DFT results

crystal & symmetry & case & observed & functional & remark & volume per atom [Å3/atom] \\
\hline
LaZn5 & F-43m & - & LaZn5 (P6/mmm): volume = 18.36 Å³/atom (296 K, diffraction) & HSE06 & - & 19.3 \\
Ga1 Mg1 N3 Si1 & Cc, #9 & under biaxial strain of +2% in the (001) plane & - & SevenNet-l3i5 (machine-learned potential) & - & 11.5 \\
Mn2 S8 Ti1 V1 & P-1, #2 & - & - & r²SCAN+rVV10 & - & 18.4 \\
Al2 Fe1 Mn3 V2 & Fmmm, #69 & - & - & optPBE-vdW & doubtful & 12.1 \\
cubic double perovskite Ba₂FeMoO₆ & - & under biaxial strain of -2.4% in the (110) plane & unstrained Ba2FeMoO6 (Fm-3m): volume = 13.13 Å³/atom (diffraction) & PBEsol & - & 12.5 \\
Al2 Cu1 Ni2 Pt1 & Amm2, #38 & [001] axis strained uniaxially by +1.6% & - & PET-OMat-S (machine-learned potential) & - & 12.8 \\
Cr6 V7 & R-3m, #166 & under biaxial strain of +3% in the (0001) plane & - & r2SCAN & - & 13.0 \\
Ge3 Pb1 S1 Se3 & Cm, #8 & - & - & PBEsol & - & 22.9 \\
Ag1 Hg3 Nb6 & Amm2, #38 & - & - & PBEsol & - & 18.2 \\
InGeP & P3m1 & -1.5% biaxial strain in the (0001) plane & - & PBEsol+D3(BJ) & - & 23.4 \\
C3 N6 Y2 & C2/m, #12 & [010] axis strained uniaxially by -1% & - & SevenNet-l3i5 (machine-learned potential) & - & 13.0 \\
S6 Sn1 Ti1 Zr1 & R3, #146 & - & - & HSE06+D3 & - & 22.2 \\
Ge2 Si3 Sn5 & Imm2, #44 & - & - & MACE-MPA-0 (machine-learned potential) & - & 27.9 \\
Be4 Fe1 Pb1 & F-43m, #216 & - & - & r2SCAN & - & 10.6 \\
Ga1 Rh3 & I4/mmm, #139 & - & - & LDA & - & 13.4 \\
C2 F6 Mn6 Si1 & P-31m, #162 & - & - & r²SCAN+rVV10 & - & 12.0 \\
Ag1 Al4 Au3 O8 & R-3m, #166 & - & - & AM05 & - & 11.0 \\
Ag4 Lu1 & I4/m, #87 & - & volume = 18.50 Å³/atom (diffraction) & HSE03 & - & 19.2 \\
Hf2 N2 Se1 & Immm, #71 & - & - & PBEsol & - & 17.2 \\
Ag3 Au8 & C2/m, #12 & - & - & vdW-DF-cx & - & 17.1 \\
Ni2 Se1 & Cmcm, #63 & [001] axis strained uniaxially by +2% & - & r²SCAN+rVV10 & - & 15.3 \\
Co7 Ni5 & Pmm2, #25 & [001] axis strained uniaxially by +1% & - & PBEsol & - & 10.4 \\
C1 Ge5 Si8 & R3m, #160 & under biaxial strain of -1% in the (0001) plane & - & GFN1-xTB (tight binding) & - & 20.8 \\
anhydrous copper nitroprusside (FeCuC₅N₆O) & - & - & - & r2SCAN & - & 19.5 \\
ZrPt2In & Fm-3m & - & - & PBEsol & - & 17.7 \\
Ag1 Nb1 O4 Zn1 & I-4, #82 & under biaxial strain of +0.75% in the (001) plane & - & HSE06 & - & 17.0 \\
Co5 Fe1 Mn6 & Immm, #71 & - & - & MACE-MPA-0 (machine-learned potential) & - & 11.8 \\
V7Ge & Pm-3 & - & - & WC & - & 13.2 \\
C10H6As4O4 & Fmmm & - & - & SCAN+rVV10 & - & 14.1 \\
InGa2AlAs4 & Pm & -1.5% uniaxial strain along [100] & - & PET-OMat-S (machine-learned potential) & - & 25.0 \\
Pd1 V5 & C2/m, #12 & under biaxial strain of -2.25% in the (001) plane & - & r2SCAN & - & 13.1 \\
Mo1 Nb2 O8 & Cmm2, #35 & under biaxial strain of +1% in the (001) plane & - & WC & - & 14.2 \\